formula & symmetry & system & measured & theory & result \\
\hline
In$_{3}$AsSeS & No. 5 & - & - & r2SCAN & calculated band-gap energy 0.00 eV \\
BeCd$_{4}$S$_{5}$ & No. 82 & at 0.5 GPa & - & r2SCAN & mean atomic volume 22.5 Å^3/atom \\
KNaCu2TeSe & C2/m & - & - & PET-OMAD-S+D3(BJ) (machine-learned potential) & E$_{f}$ -0.53 eV atom⁻¹ \\
Ni$_{2}$In$_{3}$ & No. 164 & - & volume 17.65 Å³/atom (diffraction) & PBEsol & mean atomic volume 17.3 Å^3/atom \\
ordered Ge$_{0.75}$Si$_{0.25}$O$_{2}$ & No. 12 & - & - & r2SCAN & a-axis length 8.690 Å; b 5.656 Å; unit-cell edge length c 4.365 Å; density ρ 5.789 g cm⁻³; mean nearest-neighbour (NN) spacing 1.823 Å; cell angle beta (conventional cell) 90.18 deg \\
Cd$_{7}$S$_{5}$Se$_{2}$ & No. 160 & - & - & PBEsol & mean atomic volume 25.6 Å^3/atom \\
Mg$_{2}$YAg & No. 216 & - & - & MS0 & mean density of states in a window of roughly ±0.2 eV centred on E$_{F}$ 0.581 states/eV per atom; average Fermi velocity 4.547 10⁵ m/s \\
Mo & - & +1.6% biaxial strain in the (110) plane & - & HSE06 & mean density of states in a window of roughly ±0.2 eV centred on E$_{F}$ 0.448 states/eV per atom; average Fermi velocity 9.451 10⁵ m/s \\